Simulation summary

| crystal | space group | case | lab value | method | remark | result |
|---|---|---|---|---|---|---|
| Ta3Al(001) slab | No. 63 | 9.3-Å-thick slab | bulk Ta3Al (phase not stated): band gap 0 eV (metallic, no gap) | r2SCAN+SOC | - | computed band-gap energy 0.00 eV |
| MgMn2Zn3Se6 | No. 189 | - | - | SevenNet-0 (machine-learned potential) | doubtful: the cell and its end members may not have kept one structure | energy relative to the composition-weighted average of MgMn5Se6 and MgZn5Se6 in their P-62m forms -13.25 meV per atom |
| Ta3MoAsP3 | No. 38 | neutral arsenic self-interstitial, 24 atoms/cell | - | r²SCAN | - | maximum atomic displacement in the host lattice 0.338 Å |
| HfZrB4 | P6/mmm | (11-20) surface, 6.3 Å film | - | HISS+SOC | - | work function Φ 4.24 eV |
| KTaO3 | C2/m | Ti substituting for Ta (5-fold site), 12.5% Ti | undoped KTaO3 (Pm-3m): band gap 3.6 eV (powder, diffuse reflectance absorption spectroscopy) | HSE | - | computed largest Eg near the Fermi energy 4.061 eV; computed energy of the lowest unoccupied state relative to the highest occupied state 0.954 eV; net spin magnetisation per cell 1 Bohr magnetons; largest atomic spin magnetic moment 0.308 Bohr magnetons |
| ZrTiTa2N4 | No. 25 | molybdenum-for-titanium substitution, substitution level 1/4 | - | GGA-PBEsol | - | energy of substitution 2.74 eV |
| MnRe3Al2 | No. 38 | - | - | SOGGA | - | mean atomic volume 13.4 Å3/atom |
| MgRh5Zn4(110) slab | No. 123 | 4.2-Å-thick slab | - | HSE | - | density of states N(E) averaged over approximately EF ± 0.2 eV 0.506 states/eV per atom |